Simulation summary

| Compound | Symmetry | System | Method | Remark | Cell volume per atom [Å^3/atom] | observed |
|---|---|---|---|---|---|---|
| ordered VS₀.₅Se₁.₅ | P3m1, #156 | ε_biax = -1% in the (0001) plane | DFT-LDA | doubtful | 17.9 | - |
| RhCuAl₂ | P4mm, #99 | ε_biax = +1% in the (001) plane | PET-MAD-S 1.6 (machine-learned potential) | - | 13.8 | - |
| Ag₃CuNi₂Sn₂ | P4̄m2, #115 | ε_biax = -0.8% in the (001) plane | SevenNet-0 (machine-learned potential) | - | 16.1 | - |
| orthorhombic-I HfO2 | Pbca | -1.6% biaxial strain in the (001) plane | DFT (PBEsol) | - | 11.1 | unstrained HfO2 (Pbca): volume 11.04 Å³/atom (diffraction) |
| ordered TaW₀.₅Mo₀.₅S₄ | Pmm2, #25 | - | PBE+D3(BJ) | - | 18.1 | - |
| Na₂ZnMnO₄ | P6̄m2, #187 | - | PW91 | - | 13.0 | - |
| WTiO₄ | Cmmm, #65 | +0.8% uniaxial deformation along [010] | CHGNet 0.3.0 (machine-learned potential) | doubtful: it relaxed to a cell whose proportions differ from the given one's by over 8% | 11.6 | - |
| vacancy-ordered double perovskite caesium hexachloroplumbate(IV) | - | - | MACE-MPA-0 (machine-learned potential) | - | 36.4 | volume 31.38 Å³/atom (diffraction) |
| T′-lanthanum copper oxide | I4/mmm, #139 | +0.5% uniaxial deformation along [100] | DFT (PBEsol) | - | 14.0 | unstrained La2CuO4 (Cmce): volume 13.63 Å³/atom (diffraction) |
| Cr₃GaO | Pm3̄m, #221 | at p = 10 GPa | DFT (PBEsol) | - | 10.4 | - |
| fcc titanium | - | - | SevenNet-l3i5 (machine-learned potential) | - | 17.3 | Ti (P63/mmc): volume 17.66 Å³/atom (diffraction) |
| LiZrPt₂ | Fm3̄m, #225 | at p = 2 GPa | PET-OMAD-S (machine-learned potential) | - | 15.7 | - |
| MoSSe | P6̄m2, #187 | - | MACE-MPA-0+D3(BJ) (machine-learned potential) | - | 19.0 | - |
| ordered Ge₀.₇₅Sn₀.₂₅Se₀.₅Te₀.₅ | Pmmm, #47 | - | r2SCAN meta-GGA | - | 25.8 | - |
| Sr2TiSnO6 | P4/mmm | P4/mmm order with 33% unlike pairs | PET-MAD-S 1.6 (machine-learned potential) | - | 12.7 | - |
| wurtzite carborundum | - | ε_biax = -1% in the (112̄0) plane | MEAM (force field) | - | 10.2 | unstrained SiC (P63mc): volume 10.34 Å³/atom (diffraction) |
| Pb₃GeSn₂ | Imm2, #44 | ε_biax = +3% in the (010) plane | r2SCAN meta-GGA | - | 37.8 | - |
| MgZn₂O₃ | P3m1, #156 | P3m1 atomic arrangement with 17% mixed pairs | rigid-ion Morse (force field) | - | 11.8 | - |
| ordered BaZr₀.₅Ti₀.₅O₃ | P4/mmm, #123 | - | DFT-LDA | - | 13.3 | - |
| Lu₂Ge₂O₅ | P3̄m1, #164 | - | SevenNet-l3i5 (machine-learned potential) | doubtful: it relaxed to a cell whose proportions differ from the given one's by over 8% | 14.3 | - |
| manganese monosulfide | Fm3̄m, #225 | - | PET-OMat-S (machine-learned potential) | not the ground state | 15.4 | volume 17.82 Å³/atom (diffraction) |
| VW₂N₃ | P6̄m2, #187 | - | DFT-LDA | - | 9.4 | - |
| KNaNiF₄ | Fmm2, #42 | at p = 2.5 GPa | PET-OMat-S (machine-learned potential) | - | 13.9 | - |
| ordered In₀.₅Ga₀.₅Sb₀.₅As₀.₅ | Cm, #8 | - | MACE-MPA-0+D3(BJ) (machine-learned potential) | - | 28.7 | - |